r2SCAN+U gives FeScO3 (Pnma) a formation energy per atom of -2.77 eV/atom.
r²SCAN predicts that KAuS2 (Pmmm) (no spin) has a D_calc of 4.75 g/cc and a cohesive energy (E_coh) of 3.22 eV/atom.
PBEsol, harmonic predicts that Cd(OH)2 (P31m) has a lowest non-acoustic phonon frequency at Γ using the PBEsol functional (negative values denote imaginary modes) of 35 cm-1, a PBEsol wavenumber of the highest mode at q = 0 with no LO-TO correction of 3606 cm-1, a lowest phonon frequency at cell-doubling q-points (PBEsol, negative if imaginary) of -34 cm-1, a GGA-PBEsol frequency of the leading phonon instability (negative, 0 if absent) of -34 cm-1 and a maximum phonon frequency (PBEsol) of 3606 cm-1. Experimentally, Cd(OH)2 (P-3m1) has a highest zone-centre phonon of 3607 cm⁻¹ (powder, infrared absorption).
r²SCAN gives SrZrF6 (P21/m) a D_calc of 4.64 g/cc, an energy relative to competing phases of 10 meV per atom and a cohesive energy (E_coh) of 5.75 eV/atom.
GGA-PBE predicts that chromic arsenite (CrAsO3) (Pnma, orthorhombic) has a volume of 10.7 Å^3/atom.
GGA-PBE gives F2Fe2O4Si (C2, monoclinic) a calculated E_g^dir of 1.52 eV.
HSE gives AlCuNa2P2 (P-4m2, tetragonal) a calculated E_g^dir of 1.55 eV.
r2SCAN+U+rVV10 gives CsNiWCl6 (Pmma) a largest atom-resolved magnetic moment of 1.81 μ_B, a saturation magnetization of 0.00 T and a magnetic energy difference ΔE = E_other − E_FM (lowest-energy other order) of -181 meV per magnetic atom.
r2SCAN+rVV10 predicts that CsCrI3 (C2/c) has a D_calc of 4.85 g/cc, an energy relative to competing phases of -6 meV per atom and a cohesive energy (E_coh) of 2.87 eV/atom.
GGA-PBE predicts that Sc7ZrTi (Ama2) has a formation energy per atom of 0.02 eV/atom.
r2SCAN+rVV10 predicts that Cs2Sn2Se2S3 (R3) has a volume of 35.1 Å^3/atom.
GGA-PBE gives PbPt5Ru4 (Cmmm, orthorhombic) a formation energy per atom of 0.01 eV/atom.
r2SCAN+rVV10 gives LaNi13 (Fm-3c, cubic) (remark: the magnetic order is undecided) a net spin moment of 0.61 μ_B/atom.
r²SCAN gives Mn4Na3Sb4 (I4mm, tetragonal) a net spin moment of 0.00 μ_B/atom.
r²SCAN gives Au4In4K (I422, tetragonal) a formation energy per atom of -0.31 eV/atom.
r2SCAN+U gives Bi2CuFeO6 (R3, rhombohedral) a largest atom-resolved magnetic moment of 3.78 μ_B, a saturation magnetization of 0.29 T and a magnetic energy difference ΔE = E_other − E_FM (lowest-energy other order) of 100 meV per magnetic atom.